Simulation summary

crystal & symmetry & case & method & remark & result & measured \\
\hline
rutile hafnium oxide & P42/mnm & -1.5% (001) biaxial strain & DFT-LDA & without LO-TO splitting & highest optical phonon frequency at Γ 852 cm⁻¹ & unstrained HfO2 (P21/c): highest zone-centre phonon 773 cm⁻¹ (Raman scattering) \\
tetragonal HfTiNbN3 (hafnium titanium niobium nitride) & I4mm & - & DFT (PBEsol) & - & lattice parameter a 3.093 angstrom; c-axis lattice parameter 13.17 angstrom; calculated density 9.523 g/cm³; mean distance to the closest neighbouring atom 2.125 angstrom; smallest first-neighbour distance of titanium 2.098 angstrom; maximum first-shell Ti–neighbour separation r_max 2.277 angstrom & - \\
KLaTi2O6 & Amm2 & - & HSE06 hybrid DFT & - & theoretical band gap Eg 3.56 eV & - \\
hexagonal SnC11 (tin carbide) & P-6m2 & - & rev-vdW-DF2 & - & density of electronic states g(E) within roughly 0.4 eV on either side of the Fermi level 0.077 states/eV per atom & - \\